{"formula": "RuTlF6", "sg": "R-3", "xc": "DFT (PBEsol)", "largest on-site spin moment [μB]": 1.716}
{"formula": "CaV2O5", "sg": "P21/m", "xc": "DFT-LDA", "largest on-site spin moment [μB]": 0.998}
{"formula": "KO2Cl", "sg": "Cmcm", "case": "Te substituting for Cl, 1 in 8", "xc": "r2SCAN meta-GGA", "remark": "doubtful: the result may have an error that comes from the set-up or the analysis", "largest on-site spin moment [μB]": 0.161}
{"formula": "NpI3", "sg": "P63/m", "case": "(0001) surface, 9.1 Å film", "xc": "DFT-LDA", "remark": "not the ground state", "largest on-site spin moment [μB]": 3.870}
{"formula": "RbKMnF6", "sg": "F-43m", "xc": "DFT (PBEsol)", "largest on-site spin moment [μB]": 2.488}
{"formula": "perovskite YVO3", "sg": "Pnma", "xc": "r2SCAN+rVV10", "largest on-site spin moment [μB]": 1.614, "experiment": "ordered moment 1.72 μB (low-temperature perovskite phase (below 75 K), single crystal, for V, neutron diffraction magnetic refinement)"}
{"formula": "palmierite-type Ba3Nb2O8", "sg": "R-3m", "case": "Se substituting for Nb, 1-in-4 replacement", "xc": "r2SCAN meta-GGA", "largest on-site spin moment [μB]": 0.221}
{"formula": "Ca3NiMnO6", "sg": "R-3c", "xc": "DFT (PBEsol)", "remark": "not the ground state; doubtful: two programs disagree under PBEsol", "largest on-site spin moment [μB]": 2.591, "experiment": "ordered moment 2.2 μB (for Mn, neutron powder diffraction)"}
{"formula": "calcium pyroniobate (Ca2Nb2O7)", "sg": "C2/m", "case": "Bi substituting for Ca, 1-in-6 replacement", "xc": "HSE06 hybrid DFT", "remark": "doubtful: the result may have an error that comes from the set-up or the analysis", "largest on-site spin moment [μB]": 0.195}
{"formula": "Ag2MnF6", "sg": "C2/m", "xc": "optPBE-vdW", "largest on-site spin moment [μB]": 2.749}
{"formula": "ScInMnSe3", "sg": "Cmcm", "xc": "HISS", "remark": "not the ground state", "largest on-site spin moment [μB]": 4.389}
{"formula": "monoclinic Cu2SiS3", "sg": "Cc", "case": "Mo substituting for Si, 1-in-6 replacement", "xc": "r2SCAN meta-GGA", "remark": "doubtful", "largest on-site spin moment [μB]": 1.192}
{"formula": "rubidium copper trichloride (RbCuCl3)", "sg": "C2/c", "xc": "DFT-LDA", "remark": "doubtful: the moment doesn't fit the electron count, so bands are partly filled on this k-mesh", "largest on-site spin moment [μB]": 0.392}
{"formula": "BaCo2F6", "sg": "P-31m", "xc": "HISS", "largest on-site spin moment [μB]": 2.755}
{"formula": "FeSO4F", "sg": "C2/c", "case": "Ni substituting for Fe, 1 in 4", "xc": "r2SCAN meta-GGA", "remark": "not the ground state", "largest on-site spin moment [μB]": 4.126}
{"formula": "VPt2SSe5", "sg": "Cm", "xc": "HSE06+D3(BJ)", "largest on-site spin moment [μB]": 1.268}
{"formula": "ZnOsF6", "sg": "P3", "xc": "DFT (PBEsol)", "remark": "doubtful", "largest on-site spin moment [μB]": 1.826}
{"formula": "SrTiF5", "sg": "C2/c", "xc": "r2SCAN meta-GGA", "largest on-site spin moment [μB]": 0.759}
{"formula": "nickel perrhenate (NiRe2O8)", "sg": "P-3m1", "case": "sheet, 2-layer", "xc": "LAK", "largest on-site spin moment [μB]": 1.728}
{"formula": "Ruddlesden-Popper barium orthostannate", "sg": "I4/mmm", "case": "Re substituting for Sn, 1-in-5 replacement", "xc": "r2SCAN+D3(BJ)-ATM", "remark": "doubtful: differences from other cells or methods may come from unequal k-meshes, smearings or other settings", "largest on-site spin moment [μB]": 1.679}
{"formula": "VSnSSe3", "sg": "Pm", "case": "sheet, thickness 1 layer", "xc": "HSE06+D3(BJ)", "largest on-site spin moment [μB]": 1.347}
{"formula": "CaCrF5", "sg": "C2/c", "xc": "r2SCAN+rVV10", "largest on-site spin moment [μB]": 2.519}
{"formula": "Hg4STe3", "sg": "P-4m2", "case": "Ag substituting for Hg (next to 4 Te), 1-in-16 replacement", "xc": "Hartree-Fock", "largest on-site spin moment [μB]": 0.406}
{"formula": "NpOSe", "sg": "P4/nmm", "xc": "SCAN+rVV10", "largest on-site spin moment [μB]": 3.361}
{"formula": "åkermanite-type Sr2CuSi2O7", "xc": "vdW-DF-C09", "largest on-site spin moment [μB]": 0.592}
{"formula": "Ce4Cu4O4TeS3", "sg": "I4mm", "xc": "DFT (PBEsol)", "largest on-site spin moment [μB]": 0.877, "CeCuOTe–CeCuOS mixing energy (P4/nmm endmembers as reference) [meV/atom]": 15.23}
{"formula": "BaTaRhO6", "sg": "P312", "case": "(11-20) facet, film 7.9 angstroms in thickness", "xc": "HSE06 hybrid DFT", "largest on-site spin moment [μB]": 0.436}
{"formula": "Rb4IrO4", "sg": "C2/m", "case": "(010) facet, film 9.7 angstroms in thickness", "xc": "r2SCAN meta-GGA", "remark": "doubtful: two programs disagree under PBEsol", "largest on-site spin moment [μB]": 1.358}
{"formula": "NdTlMo2O8", "sg": "P4/nnc", "xc": "DFT (PBEsol)", "largest on-site spin moment [μB]": 2.887}
{"formula": "BaWN3", "sg": "P1", "case": "neutral missing Ba atom (site 1 of 2), 30 atoms/cell", "xc": "r2SCAN+rVV10", "largest on-site spin moment [μB]": 0.224}
{"formula": "Ag2CuAlSe4", "sg": "I-4", "case": "Co substituting for Cu, 1-in-4 replacement", "xc": "HSE06 hybrid DFT", "largest on-site spin moment [μB]": 2.264}
{"formula": "ZnBi2F12", "case": "neutral F vacancy (site 1 of 6) in a sheet, 30-atom cell", "xc": "r2SCAN meta-GGA", "largest on-site spin moment [μB]": 0.187}